Simulation summary

BaN2 [#15] by PBEsol => calculated band gap 0.00 eV
AlBP2 [#6] by PBE0@PBE => calculated band gap 2.03 eV
SnS [#186] by LDA => calculated band gap 0.00 eV [experiment: SnS (Pnma): band gap 1.1 eV]
In3SrNaP4 [#215] by HSE06 => calculated band gap 0.97 eV
Al3PAs2 [#156], under +4.5% shear between [11-20] and [0001] by HSE06+D3(BJ) => calculated band gap 1.87 eV
alpha-quartz SiO2 [#154] by r2SCAN => calculated band gap 6.31 eV [experiment: band gap 9.0 eV (quartz, approximate)]
H2PbFe2As2O10 [C2/m], spins alternating (110) planes by HSEsol => calculated band gap 3.09 eV
ordered Cd0.5Zn0.5Sc2O4 [#216], under +4.5% shear between [110] and [001] by GLLB-SC => calculated band gap 5.43 eV
B2AsSb [#115], (001) plane strained biaxially by -1% by WC => calculated band gap 0.81 eV
MgZnO2 [R-3m], -2.4% biaxial strain in the (0001) plane by optB88-vdW => calculated band gap 2.72 eV [experiment: Mg0.5Zn0.5O (alloy): band gap 4.5 eV (film)]
SnPtS4 [C2/m], +3% biaxial strain in the (001) plane, other dimensions held by GLLB-SC => calculated band gap 1.17 eV
ordered AlSe0.5S0.5 [#187] by GW (G₀W₀@PBE) => calculated band gap 2.21 eV
Pb3Zn3Sb2WO14 [#150] by HSE06@PBE => calculated band gap 3.64 eV
BAl2N3 [#156], 3 GPa by HSE06@PBE => calculated band gap 4.34 eV
Zn2MgO3 [#186] by HSE06 => calculated band gap 3.00 eV [experiment: Zn2MgO3 (alloy, P63mc): band gap 3.99 eV (film, optical transmission)]
TaMoCo4Ni2 [Amm2], +1.6% biaxial strain in the (010) plane by LDA => calculated band gap 0.00 eV